Computed values

| formula | space group | system | method | remark | result | experiment |
|---|---|---|---|---|---|---|
| NaLiZnTe2 (sodium lithium zinc telluride) | P3m1, no. 156 | +1.5% equibiaxial strain in (0001) | hybrid DFT (HSE06) | - | calculated band gap 1.67 eV | - |
| Fe3CoPt4 | C2/m | - | EAM (force field) | - | lowest optical phonon at the zone centre (negative if imaginary) 69.65 cm⁻¹ | - |
| intermetallic TaCo2Al3 | P4/mmm, no. 123 | - | DFT (r2SCAN) | - | energy of formation -0.47 eV/atom | - |
| SrNiSeO6 | P312, no. 149 | - | DFT (r2SCAN) | - | hole mass (harmonic mean over directions) 2.823 m_e; shear modulus (Hill average) 60.36 GPa; Young's modulus (Hill average) 155.3 GPa; elastic constant C11 260.1 GPa; elastic constant C12 100.8 GPa | - |
| intermetallic TaNiGa | F-43m, no. 216 | - | vdW-DF3-opt1 | - | calculated band gap 0.25 eV | - |
| intermetallic Fe6Pt5Ni | Immm, no. 71 | - | MACE-MPA-0 (machine-learned potential) | - | energy of formation -0.20 eV/atom | - |
| enstatite (MgSiO3) | - | shear strain of +3% between the [010] and [001] directions | DFT (PBEsol) | - | lowest optical phonon at the zone centre (negative if imaginary) 80.19 cm⁻¹; mean electronic relative permittivity 2.923; long-wavelength refractive index (mean over directions) 1.710 | unstrained MgSiO3 (Pbca): electronic permittivity 2.66 (along c, 60 K, polarised infrared reflectance); unstrained MgSiO3 (enstatite, Pbca): refractive index 1.659 (at 589 nm, mean index) |
| Ta2O5 (tantalum oxide) | I4/mmm, no. 139 | - | DFT (r2SCAN) | - | density 7.403 g/cm³; mean distance to the nearest neighbour 1.861 Å; lattice constant a 20.41 Å; lattice constant c 3.808 Å; mean distance from the Ta site to its first shell of neighbours 1.982 Å | Ta2O5 (phase not stated): density 8.2 g/cm³ (printed as specific gravity) |
| YFeB | P4/nmm | +3% biaxial strain in the (001) plane | r2SCAN+rVV10 | doubtful: it relaxed to a cell whose proportions differ from the given one's by over 8% | volume 16.3 Å³/atom | - |
| Pb2Zr3O8 (lead zirconium oxide) | C2/m, no. 12 | - | mBJ | - | mean electron mass 1.57 m_e | - |
| SrHOBr | P63mc | - | DFT (r2SCAN) | - | energy of formation -2.26 eV/atom | - |
| Ce2O2Cl5 | Cmmm, no. 65 | - | hybrid DFT (HSE06) | - | density of states within about 0.2 eV of the Fermi level 0.461 states/eV per atom | - |
| intermetallic Ni2AgAl4 | R-3m, no. 166 | - | EAM (force field) | - | elastic constant C11 93.93 GPa; elastic constant C12 99.25 GPa; elastic constant C13 85.10 GPa; elastic constant C33 105.5 GPa; elastic constant C44 32.52 GPa | - |
| intermetallic Au2InBi2 | P21/m, no. 11 | -1.6% equibiaxial strain in (100) | DFT (PBEsol) | doubtful | density of states within about 0.2 eV of the Fermi level 0.360 states/eV per atom | - |
| C4H6AuF6N2P | Pa-3, no. 205 | - | r2SCAN+D3(BJ) | - | volume 11.2 Å³/atom | volume 11.80 Å³/atom (90 K, diffraction) |
| intermetallic MgHf5 | P-62m, no. 189 | - | DFT (PBEsol) | - | calculated band gap 0.00 eV | - |
| Cd2Ga2O5 (cadmium gallium oxide) | R3m, no. 160 | shear strain of +1.8% between the [0001] and [11-20] directions | PET-OMat-S (machine-learned potential) | - | energy relative to the unstrained cell 0.383 meV/atom; shear stress 0.492 GPa | - |
| tetradymite-type Bi2Te2Se | - | +3% [11-20] uniaxial strain | PET-MAD-S 1.6+D3(BJ) (machine-learned potential) | - | volume 32.9 Å³/atom | - |
| CsCl-type RuSi | Pm-3m | - | hybrid DFT (HSE06) | - | calculated band gap 0.00 eV | RuSi (P213): band gap 0.31 eV (activated resistivity) |
| CrAsSe4 | C2/m, no. 12 | two-up, one-down spin sequence | HSEsol | - | net moment 0.12 μB/atom | - |
| Fe2CoAlC | P4/mmm | at 1.5 GPa | hybrid DFT (HSE06) | - | density of states within about 0.2 eV of the Fermi level 0.216 states/eV per atom; spin polarisation near the Fermi level -47.87 %; largest spin moment on one atom 2.377 μB | - |
| HfZr2SiC4 | P3m1, no. 156 | - | MN12-SX | - | calculated band gap 1.92 eV | - |
| Ag6CdGa | P4/mmm | on the lattice of Ag6ZnGa | DFT (r2SCAN) | - | mean distance to the nearest neighbour 2.834 Å; mean distance from the Cd site to its 12 nearest neighbours 2.895 Å | - |
| Hf3ZrO8 (hafnium zirconium oxide) | P-4m2, no. 115 | - | GW (G₀W₀@PBE) | - | calculated smallest direct gap 6.062 eV | - |